1. Nb2Mo2CN3 [P2/m], -1% uniaxial strain along [010]: PBE average DOS within approximately ±0.2 eV of the Fermi level 0.286 states/eV per atom, strain-induced change in total energy 1.722 meV/atom, uniaxial stress (tension positive) -5.144 GPa
2. CuSn3 [C2/m], at 4 GPa: PET-OMat-S (machine-learned potential) (remark: doubtful: it relaxed to a cell whose proportions differ from the given one's by over 8%) atomic volume 22.3 Å3/atom
3. Hf3TiN4 [I4/mmm], -1.2% biaxial strain in the (001) plane: optB88-vdW average DOS within approximately ±0.2 eV of the Fermi level 0.350 states/eV per atom
4. silver sulfide [Cmcm], -1.5% uniaxial strain along [100]: PBEsol strain-induced change in total energy 0.376 meV/atom, uniaxial stress (tension positive) -0.489 GPa
5. RuWO5 [Amm2]: PBEsol atomic volume 12.7 Å3/atom
6. Li2SrNb2O7 [Cmcm]: HSE06@PBE theoretical VBM–CBM gap 3.72 eV
7. LaPbP [P-6m2]: PBE crystal density 7.579 g/cm³, mean NN distance 3.011 Å, a-axis length 4.827 Å, unit-cell edge length c 4.094 Å, ⟨d⟩ from the La site to its 12 NNs 3.458 Å
8. ScCu2GaO4 [P-3m1]: PBEsol (remark: doubtful) hole effective mass (harmonic mean over directions) 1.255 mₑ
9. L21 Co2CrGa: MACE-MPA-0 (machine-learned potential) compression modulus 173 GPa
10. CuBiO2 [Immm], -1.5% biaxial strain in the (010) plane: LAK hole effective mass (harmonic mean over directions) 1.508 mₑ, strain-induced change in total energy 5.223 meV/atom, average in-plane normal stress (+ tensile, − compressive) -2.786 GPa
11. GeSi11 [C2]: r2SCAN theoretical VBM–CBM gap 0.77 eV
12. aluminum antimonide, +3% biaxial strain in the (111) plane: PBEsol (remark: doubtful) orientationally averaged electronic relative permittivity ε_r,∞ 12.75, directionally averaged long-wavelength refractive index 3.571; vs experimental value: unstrained AlSb (F-43m): electronic permittivity 10.2 (optical dielectric constant); unstrained AlSb (zincblende, F-43m): refractive index 3.4 (at 785 nm)
13. hexagonal BaBr2 [P-62m]: PET-OMAD-S (machine-learned potential) compression modulus 31 GPa; vs experimental value: BaBr2 (Pnma): bulk modulus 38.6 GPa
14. PtPdSi2 [Pmn21], +1.6% biaxial strain in the (001) plane: LDA a-axis length 3.584 Å, b lattice parameter 5.630 Å, unit-cell edge length c 5.863 Å, crystal density 10.04 g/cm³, mean NN distance 2.423 Å, minimum first-shell coordination distance d_min of Pt 2.431 Å
15. PbTi2SnSe6 [P4/mmm]: PBE crystal density 5.942 g/cm³, mean NN distance 2.704 Å, a-axis length 4.993 Å, unit-cell edge length c 10.04 Å, ⟨d⟩ from the Se site to its 2 NNs 2.501 Å
16. fluorite-type lutetium dihydride, +1% biaxial strain in the (111) plane: PBEsol atomic volume 10.3 Å3/atom; vs experimental value: unstrained LuH2 (Fm-3m): volume 10.62 Å³/atom (diffraction)